Computed values

With PET-MAD-S 1.6 (machine-learned potential), we obtain for Sc2InN3 (Immm, orthorhombic) (+0.8% biaxial strain in the (010) plane) a volume per atom of 11.9 Å³/atom.
With DD-PBE0, we obtain for RbCdBiI6 (P312, trigonal) (at 6 GPa) a calculated minimum direct band gap of 3.649 eV.
With HSEsol, we obtain for NbZr2C (Cmcm, orthorhombic) an average DOS within approximately ±0.2 eV of the Fermi level of 0.646 states/eV per atom.
With DFT (LDA), we obtain for Ag2PbSTe2 (Cmc21, orthorhombic) a calculated energy band gap of 0.00 eV.
With DFT-r2SCAN, we obtain for K3H2F (Immm, orthorhombic) a static relative permittivity of 6.6.
Calculations on AlB2-type BaGa2 (P6/mmm, hexagonal) with rev-vdW-DF2 (remark: doubtful: the pseudopotential, basis or grid may have caused an error) yield an ω_max(Γ) of the simulation cell of 222.0 cm⁻¹.
Calculations on Au2SbSn (Pm, monoclinic) with DFT-HSE06 yield an average DOS within approximately ±0.2 eV of the Fermi level of 0.368 states/eV per atom and a mean magnitude of the group velocity on the Fermi surface of 11.25 10⁵ m/s.
Calculations on CaAg2Ge2 (I4/mmm, tetragonal) (+2% uniaxial strain along [110]) with PET-MAD-S 1.6 (machine-learned potential) yield a lowest zone-centre optic mode frequency (negative when imaginary) of 54.50 cm⁻¹.
Calculations on SrLaPSe (R3m) with DFT-r2SCAN yield an ε∞ (isotropic average) of 7.285 and a static refractive index n(0) averaged over directions of 2.699.
With DFT-PBEsol, we obtain for ZrMo2SiC4 (P3m1) (remark: without LO-TO splitting) an ω_max(Γ) of 753 cm⁻¹.
Calculations on Rb2AgF5 (P4/mmm, tetragonal) with DFT-r2SCAN yield a ΔEf of -2.13 eV per atom.
With DFT-r2SCAN, we obtain for Y2InTaO7 (Ama2, orthorhombic) a volume per atom of 12.9 Å³/atom.
Calculations on Hf5Pt3 (P-4m2) with BLYP (remark: doubtful: it includes the strain energy of another functional's geometry) yield a ΔEf of -0.73 eV per atom.
With DFT (LDA), we obtain for YAgZnAl2 (I4mm, tetragonal) a ΔEf of -0.42 eV per atom.
Calculations on CsK4CuO2Se (P4/mmm, tetragonal) (+1.5% uniaxial strain along [001], other dimensions held) with DFT-r2SCAN (remark: without LO-TO splitting) yield an ω_max(Γ) of 623 cm⁻¹.
Calculations on MgB2GeN4 (I-42m, tetragonal) (at 4 GPa) with DFT-r2SCAN yield a lowest zone-centre optic mode frequency (negative when imaginary) of 326.2 cm⁻¹, an ε∞ (isotropic average) of 4.992, a static refractive index n(0) averaged over directions of 2.234 and a ne − no of 0.097.
Experimentally, TiB (Pnma) has a resistivity of 40 μΩ cm (293 K). Calculations on B27-titanium monoboride with DFT-r2SCAN yield a room-temperature resistivity of 16.0 μΩ-cm.
Calculations on NbRhCo3Ni (R3m, rhombohedral) with DFT-PBEsol yield a ΔE_mix vs. F-43m NbRhNi4 and F-43m NbRhCo4 of 13.81 meV atom⁻¹, a polycrystalline Poisson's ratio ν (Hill average) of 0.305, a polycrystalline longitudinal sound velocity of 6.175 km/s, a polycrystalline shear wave velocity of 3.270 km/s and a Debye temperature derived from elastic moduli of 476.2 K.
Calculations on Ba3Mg2As4 (C2/m) with DFT-r2SCAN yield a lowest zone-centre optic mode frequency (negative when imaginary) of 54.36 cm⁻¹.
In the lab, SrY2O4 (Pnma) shows a volume of 14.58 Å³/atom (diffraction). Calculations on SrY2O4 (Fd-3m) with SevenNet-l3i5 (machine-learned potential) yield a volume per atom of 17.1 Å³/atom.
Calculations on Y2SeH4 (R-3m, rhombohedral) (on the lattice of Y2SH4) with MACE-MPA-0 (machine-learned potential) yield a lowest zone-centre optic mode frequency (negative when imaginary) of 115.0 cm⁻¹.
Calculations on CsLiSe (P-6m2, hexagonal) with DFT-PBEsol yield a c33 of 43.11 GPa, a c44 of 12.06 GPa, a polycrystalline Poisson's ratio ν (Hill average) of 0.243, a polycrystalline longitudinal sound velocity of 3.175 km/s, a polycrystalline shear wave velocity of 1.851 km/s and a Debye temperature derived from elastic moduli of 197.4 K.
Calculations on ordered GeS0.6Se0.4 (R-3m, rhombohedral) with DFT-r2SCAN yield a c44 of 67.32 GPa, a polycrystalline Poisson's ratio ν (Hill average) of 0.201, a polycrystalline longitudinal sound velocity of 5.136 km/s, a polycrystalline shear wave velocity of 3.143 km/s and a Debye temperature derived from elastic moduli of 376.6 K.
With r²SCAN-L, we obtain for LiAgS (Cmme, orthorhombic) a calculated minimum direct band gap of 2.607 eV.
With r²SCAN+rVV10, we obtain for Zn4TaNbN6 (C2) a ΔEf of -0.66 eV per atom.
With DFT-PBEsol, we obtain for WRu3Cu2 (P4/mmm, tetragonal) (on the lattice of WPt3Cu2) an average DOS within approximately ±0.2 eV of the Fermi level of 1.428 states/eV per atom, a direction-averaged Drude plasma frequency of 5.728 eV, a ħω_p,ab of 6.459 eV, an unscreened plasma frequency along c of 3.870 eV, a (ρλ)_avg over directions of 5.761 10⁻¹⁶ Ω m² and an in-plane ρ0 × λ (⊥ c) of 4.622 10⁻¹⁶ Ω m².
Calculations on GeSiN2O (Cm, monoclinic) (+0.5% biaxial strain in the (001) plane) with PBE0 yield a calculated energy band gap of 6.08 eV.
Calculations on SnPtS4 (P-3m1) (at 1 GPa) with rev-vdW-DF2 yield a calculated energy band gap of 0.44 eV.
Experiment gives Ga2O3 (C2/m) a highest zone-centre phonon of 767 cm⁻¹ (at room temperature, by Raman scattering, on a single crystal). Calculations on monoclinic gallium oxide (at 10 GPa) with DFT-r2SCAN (remark: without LO-TO splitting) yield an ω_max(Γ) of 804 cm⁻¹.
With HISS, we obtain for NbMo2C2 (R-3m, rhombohedral) an average DOS within approximately ±0.2 eV of the Fermi level of 0.349 states/eV per atom.
Calculations on ordered Mg0.2Zn0.8Se0.6Te0.4 (Cm, monoclinic) (+1% biaxial strain in the (001) plane) with DFT-r2SCAN yield a lowest zone-centre optic mode frequency (negative when imaginary) of 51.26 cm⁻¹, an ε∞ (isotropic average) of 6.482 and a static refractive index n(0) averaged over directions of 2.546.
With HSE12s, we obtain for SrZn2Bi2 (P-3m1, trigonal) an average DOS within approximately ±0.2 eV of the Fermi level of 0.038 states/eV per atom, an arithmetic mean of the Voigt and Reuss shear moduli of 15.91 GPa, a Hill-averaged Young's modulus of 42.10 GPa, a polycrystalline Poisson's ratio ν (Hill average) of 0.323, a polycrystalline longitudinal sound velocity of 2.918 km/s and a polycrystalline shear wave velocity of 1.492 km/s.